Simulation summary

[DFT-PBEsol] zinc-blende manganese telluride, +0.75% biaxial strain in the (111) plane: calculated band gap = 0.00 eV; vs expt.: MnTe (zincblende, F-43m): band gap 3.2 eV (film, metastable, MBE-grown)
[EAM (force field)] Pt7Co4 (space group P-1): shear modulus (Hill average) = 71.56 GPa, Young's modulus (Hill average) = 196.9 GPa, Poisson's ratio (Hill average) = 0.376, longitudinal speed of sound in a polycrystal = 4.471 km/s, transverse speed of sound in a polycrystal = 1.996 km/s, elastic Debye temperature = 281.9 K
[rev-vdW-DF2] rhombohedral VMn3Te8 (space group R-3m): net moment = 0.83 μB/atom
[DFT-PBEsol] tetragonal Sr3SnHf2O9 (space group P4/mmm), at 1.5 GPa (remark: doubtful: two programs disagree under PBEsol): hole mass (harmonic mean over directions) = 1.313 m_e
[MACE-MPA-0 (machine-learned potential)] orthorhombic Sr2HfZrP4 (space group Imma): bulk modulus = 79 GPa
[B3LYP] monoclinic In2Al5GaTe4S4 (space group Cm): calculated smallest direct gap = 1.099 eV
[PET-OMAD-S+D3(BJ) (machine-learned potential)] rhombohedral AgI3 (space group R-3m): volume = 35.0 Å³/atom
[r2SCAN+D4] tetragonal Al5N3As2 (space group I4/mmm): density of states within about 0.2 eV of the Fermi level = 0.119 states/eV per atom
[r2SCAN-L] Ti2Nb2IrCu (space group P4/mmm), on the lattice of Zr2Ti2IrCu: density of states within about 0.2 eV of the Fermi level = 1.142 states/eV per atom
[DFT-HSE06] FrCsMnF5 (space group Pmmm): transverse speed of sound in a polycrystal = 1.554 km/s, elastic Debye temperature = 181.1 K
[PBE+U] Pb2NiAsO6 (space group I4/mmm): energy of formation = -1.37 eV/atom
[AM05+U] trigonal CuCoRhF6 (space group P312): calculated band gap = 0.94 eV
[r2SCAN+D3(BJ)] triclinic C3H5N9 (space group P-1), at 3 GPa: longest distance from H to its first shell of neighbours = 1.090 Å, change in volume = -12.55 %
[DFT-r2SCAN] monoclinic Cu7Sn3 (space group C2/m), +1.5% uniaxial strain along [001]: longest distance from Sn to its first shell of neighbours = 3.068 Å, mean transverse strain = -0.761 %
[DFT-PBEsol] orthorhombic Sr2NiF6 (space group Cmce) (remark: doubtful): mean electron mass = 7.67 m_e
[MACE-MPA-0 (machine-learned potential)] cubic TiNi2Al (space group Fm-3m), +0.8% biaxial strain in the (001) plane: volume = 12.8 Å³/atom
[MACE-MPA-0 (machine-learned potential)] tetragonal LiAgCrO4 (space group I-4), on the lattice of LiAgMoO4: bulk modulus = 22 GPa
[DFT (LDA)] trigonal HfTiVTe6 (space group P3m1): net moment = 0.13 μB/atom
[DFT (LDA)] triclinic C4Br4S3 (space group P-1) (remark: doubtful): hole mass (harmonic mean over directions) = 2.738 m_e
[MS-PBEl] cubic NpCo2 (space group Fd-3m): density of states within about 0.2 eV of the Fermi level = 1.748 states/eV per atom, spin polarisation near the Fermi level = 54.59 %, largest spin moment on one atom = 2.343 μB; vs expt.: ordered moment 0.5 μB (powder, for Np, 5 K, polarized neutron diffraction at 60 kOe)
[DFT-r2SCAN] rhombohedral Lu6MoO12: energy of formation = -3.54 eV/atom
[DFT-r2SCAN] orthorhombic Zr2N2Te (space group Immm): energy of formation = -1.68 eV/atom
[DFT-HSE06] trigonal CoAu3Al4 (space group P-3m1): energy of formation = -0.22 eV/atom
[MACE-MPA-0 (machine-learned potential)] cubic Li2RhGa (space group F-43m), -2.4% biaxial strain in the (001) plane: lowest optical phonon at the zone centre (negative if imaginary) = 171.2 cm⁻¹
[MACE-MPA-0 (machine-learned potential)] monoclinic Ti6VAl5 (space group P2/m): lowest optical phonon at the zone centre (negative if imaginary) = 110.0 cm⁻¹
[optB88-vdW] Au3CoIn2 (space group P3m1): density of states within about 0.2 eV of the Fermi level = 0.640 states/eV per atom, spin polarisation near the Fermi level = -42.22 %, largest spin moment on one atom = 1.340 μB
[DFT-r2SCAN] NaLiSn2Cl6 (space group R3): lowest optical phonon at the zone centre (negative if imaginary) = 49.73 cm⁻¹
[DFT-PBEsol] orthorhombic SrLi2Ni (space group Cmcm): volume = 21.5 Å³/atom
[DFT-r2SCAN] trigonal HfWNbC3 (space group P3m1), on the lattice of TiWNbC3: density of states within about 0.2 eV of the Fermi level = 0.317 states/eV per atom
[MACE-MPA-0 (machine-learned potential)] rhombohedral Mg2BiSbO6 (space group R-3): bulk modulus = 139 GPa
[PET-MAD-S 1.6 (machine-learned potential)] orthorhombic IrIn2 (space group Fddd), +3% biaxial strain in the (001) plane: volume = 20.9 Å³/atom
[DFT-r2SCAN] Ga4Al4P5As3 (space group Pmm2), at 4 GPa: onset of strong absorption (10 per μm) = 3.185 eV, reflectance at 589 nm = 28.63 %, refractive index at 589 nm = 3.301, extinction coefficient at 589 nm = 0.040, refractive index at 193 nm = 1.741, extinction coefficient at 193 nm = 2.949